When hexagonal ordered InGa0.5Al0.5O3 (P-6m2) is calculated with GGA-PBEsol (remark: without LO-TO splitting), the highest zone-center phonon frequency is 717 cm-1.
When trigonal Li4CS6O (P31m) is calculated with GGA-PBE, the lattice constant a is 5.668 Å, the lattice constant c is 6.809 Å, the density is 2.175 g/cm³ and the mean distance to the nearest neighbour is 2.046 Å.
We ran r²SCAN on a freestanding sheet of PtSe2 (+2.4% biaxial strain in its plane) and found that its ionization energy is 5.98 eV.
When hexagonal close-packed Li is calculated with PBE+D3 (remark: without LO-TO splitting), the highest zone-center phonon frequency is 345 cm-1.
We ran WC on rock-salt GaN and found that its Poisson's ratio (Hill average) is 0.222, its longitudinal speed of sound in a polycrystal is 8.138 km/s, its transverse speed of sound in a polycrystal is 4.867 km/s and its elastic Debye temperature is 755.2 K. Experimentally, GaN (P63mc) has a Poisson's ratio of 0.183 (298 K), a longitudinal speed of sound of 7.8 km/s (from the single-crystal elastic constants) and a transverse speed of sound of 4.444 km/s (single crystal, average of measured single-crystal elastic constants). Experimentally, GaN (wurtzite, P63mc) has a Debye temperature of 600 K.
We ran GGA-PBE on orthorhombic GeSnO3 (Amm2) (at 7.5 GPa) and found that its volume is 13.0 Å³/atom.
We ran rSCAN on a freestanding sheet of HfPtS4 (+0.5% biaxial strain in its plane) and found that its electron affinity is 5.38 eV.
We ran PET-OMat-S (machine-learned potential) on LiSrTiH6 (F-43m) and found that its volume is 12.6 Å³/atom.
We ran GGA-PBEsol on trigonal ordered CuIn0.5Ga0.5O2 (P-3m1) (at 3 GPa) and found that its change in volume is -2.090 %.
When rhombohedral RuH3 (R-3c) is calculated with r²SCAN, the net magnetic moment is 0.22 μB/atom.
We ran MACE-MPA-0 (machine-learned potential) on CoPdNi (P3m1) (-3% biaxial strain in the (11-20) plane) and found that its energy relative to the unstrained cell is 25.77 meV/atom and its mean in-plane stress, positive in tension is -11.01 GPa.
When tetragonal ordered Sc0.6In0.4N (I4/mmm) (+0.75% biaxial strain in the (110) plane) is calculated with GGA-PBEsol, the lattice constant a is 3.217 Å, the lattice constant c is 22.97 Å, the density is 6.073 g/cm³, the mean distance to the nearest neighbour is 2.234 Å, the shortest distance from N to its first shell of neighbours is 2.197 Å and the longest distance from N to its first shell of neighbours is 2.376 Å.
When rhombohedral InB2P3 (R3) (+2% biaxial strain in the (11-20) plane, other dimensions held) is calculated with HSE06@PBE, the calculated smallest direct gap is 1.163 eV.
When tetragonal NaLi2CuZrSe4 (P-42m) is calculated with HSE, the calculated band gap is 3.10 eV.
We ran GGA-PBEsol on orthorhombic CrFe2 (Fmmm) (+1% biaxial strain in the (001) plane) and found that its density of states within about 0.4 eV of the Fermi level is 0.989 states/eV per atom, its largest spin moment on one atom is 2.006 μB, its energy relative to the unstrained cell is 3.001 meV/atom and its mean in-plane stress, positive in tension is 4.340 GPa.
When orthorhombic InAlAsN (Pmm2) (-0.75% biaxial strain in the (001) plane) is calculated with GGA-PBE, the longest distance from Al to its first shell of neighbours is 1.901 Å and the strain normal to the (001) plane is 0.770 %.
We ran GGA-PBEsol on tetragonal CuO (P42/mmc) and found that its volume is 10.8 Å³/atom. Experiment gives CuO (C2/c) a volume of 9.85 Å³/atom (diffraction).
We ran GGA-PBE on MgTe (Fm-3m) and found that its density is 4.730 g/cm³, its mean distance to the nearest neighbour is 2.987 Å, its lattice constant a is 5.975 Å and its mean distance from the Te site to its 6 nearest neighbours is 2.987 Å. As measured, MgTe (wurtzite, P63mc) has a density of 3.85 g/cm³.
When spinel MgNi2O4 is calculated with GGA-PBEsol, the volume is 9.9 Å³/atom.
We ran PET-OMAD-S (machine-learned potential) on Ca3LaGe8 (P-4m2) and found that its volume is 23.0 Å³/atom.
We ran r²SCAN on Co4GeSi3 (R3) and found that its volume is 10.9 Å³/atom.
When trigonal ordered SnS0.5Se0.5 (P3m1) is calculated with WC, the lowest optical phonon at the zone centre (negative if imaginary) is 47.39 cm⁻¹.
When VWO5 (Cc) is calculated with HSEsol, the net magnetic moment is 0.14 μB/atom.
When cubic Zn4SO7 (F-43m) is calculated with PET-MAD-S 1.6 (machine-learned potential), the longitudinal speed of sound in a polycrystal is 6.169 km/s, the transverse speed of sound in a polycrystal is 2.614 km/s and the elastic Debye temperature is 390.3 K.